{"formula": "NiIn4", "sg": "Ccce, no. 68", "case": "(110) surface, 8.3 Å film", "xc": "DFT (PBE)", "average nearest-neighbour interatomic distance [angstrom]": 2.547, "slab thickness d between the centres of the outermost atoms [angstrom]": 5.972, "minimum interatomic distance [angstrom]": 2.535}
{"formula": "ordered Sn0.5Si0.5O2", "sg": "C2221, no. 20", "case": "v_O (q = 0) (site 2 of 2), 24-atom cell", "xc": "r2SCAN meta-GGA", "average nearest-neighbor outward relaxation at the defect site [angstrom]": -0.157, "maximum displacement of a host atom from its unrelaxed position [angstrom]": 0.501}
{"formula": "LaGdY10", "sg": "Cm", "xc": "SevenNet-0 (machine-learned potential)", "heat of formation [eV atom⁻¹]": 0.00}
{"formula": "SrTe", "case": "film, in (110) orientation,, about 9 Å thick, with Pb for the outermost Sr", "xc": "DFT (PBEsol)", "average nearest-neighbour interatomic distance [angstrom]": 3.124, "vertical distance between the top and bottom atoms [angstrom]": 7.125, "distance from a substituent to the closest unsubstituted atom of the slab [angstrom]": 3.085}
{"formula": "B2 TiRu", "experiment": "volume = 14.47 Å³/atom (diffraction)", "xc": "DFT (PBE)", "atomic volume [A^3/atom]": 14.6}
{"formula": "SiC", "sg": "P-6m2, no. 187", "xc": "DFT (PBEsol)", "highest phonon frequency at q = 0 for the cell used in the calculation [cm-1]": 887.5}
{"formula": "β-ZrSi", "case": "v_Zr (q = 0), 24-atom cell", "xc": "DFT (PBE)", "electronic DOS in a window of about ±0.4 eV centered on the Fermi energy [states/eV per atom]": 0.424}
{"formula": "IrO2", "sg": "P42/mnm, no. 136", "case": "(100) surface, 9.0 Å film", "xc": "DFT (PBEsol)", "average nearest-neighbour interatomic distance [angstrom]": 1.951, "slab thickness d between the centres of the outermost atoms [angstrom]": 8.695, "minimum interatomic distance [angstrom]": 1.939}
{"formula": "Y3TlZnAs2P2", "sg": "Cmm2, no. 35", "xc": "DFT (PBE)", "remark": "doubtful", "hole effective mass (harmonic mean over directions) [mₑ]": 0.823}
{"formula": "ordered Cd0.25Zn0.75O", "sg": "P3m1, no. 156", "case": "(11-20) surface, 4.9 Å film", "xc": "MACE-MPA-0 (machine-learned potential)", "surface energy [J/m^2]": 0.79}
{"formula": "Hf2VC3", "sg": "Immm, no. 71", "xc": "r2SCAN meta-GGA", "computed Eg [eV]": 0.00}
{"formula": "LiAu3", "case": "film, in (111) orientation,, about 9 Å thick, with Al for the outermost Au", "xc": "vdW-DF-C09", "work function φ [eV]": 3.96}
{"formula": "ordered Ta0.5Nb0.5P", "sg": "Pmm2, no. 25", "xc": "PET-OMAD-S (machine-learned potential)", "VRH shear modulus G [GPa]": 100.6, "E_VRH [GPa]": 256.4}
{"formula": "half-Heusler ZrNiSn", "experiment": "volume = 18.91 Å³/atom (diffraction)", "xc": "r2SCAN meta-GGA", "atomic volume [A^3/atom]": 19.0}
{"formula": "Fe2CoCu", "sg": "Pmmm, no. 47", "xc": "EAM (force field)", "atomic volume [A^3/atom]": 11.7}
{"formula": "TiNiSi", "sg": "F-43m", "xc": "DFT (PBE)", "birefringence n∥ − n⊥ relative to the optic axis": 0.000}
{"formula": "ordered InSe0.5S0.5", "sg": "P63mc, no. 186", "xc": "MACE-MPA-0+D3(BJ) (machine-learned potential)", "VRH shear modulus G [GPa]": 19.76, "E_VRH [GPa]": 49.96, "C11 [GPa]": 76.57, "C12 [GPa]": 28.96, "C13 [GPa]": 15.09, "C33 [GPa]": 54.71}
{"formula": "Sn4Ge2Se3Te3", "sg": "P3m1", "case": "neutral Te vacancy (site 3 of 3), 36-atom cell, from the pure elements", "xc": "TPSS", "remark": "doubtful: it includes the strain energy of another functional's geometry", "E_f [eV]": 2.13}
{"formula": "LuAu2In", "sg": "Fm-3m, no. 225", "xc": "DFT (PBE)", "electronic DOS in a window of about ±0.4 eV centered on the Fermi energy [states/eV per atom]": 0.370}
{"formula": "Ge11Si", "sg": "P3m1", "xc": "DFT (PBE)", "computed energy of the lowest unoccupied state relative to the highest occupied state [eV]": 0.088}
{"formula": "Ga2S2Te", "sg": "I41md, no. 109", "case": "(100) surface, 10.8 Å film", "xc": "r2SCAN+rVV10", "remark": "doubtful: the cell's symmetry or starting geometry may have kept it from a lower structure", "work function φ [eV]": 5.65}
{"formula": "SnHfGe2", "sg": "R3m, no. 160", "case": "(11-20) surface, 4.3 Å film", "xc": "DFT (PBEsol)", "remark": "doubtful: the cells may differ in a second way, such as a distortion that only some of them made, so their differences needn't come from the stated change", "work function φ [eV]": 3.67}
{"formula": "NbZrCN", "sg": "P3m1", "xc": "SevenNet-l3i5 (machine-learned potential)", "C44 [GPa]": 142.5}
{"formula": "MoO3-II", "case": "2D slab, 1 layer", "experiment": "MoO3 (Pnma): electron affinity = 6.4 eV", "xc": "DFT-LDA", "CBM depth below vacuum [eV]": 7.15}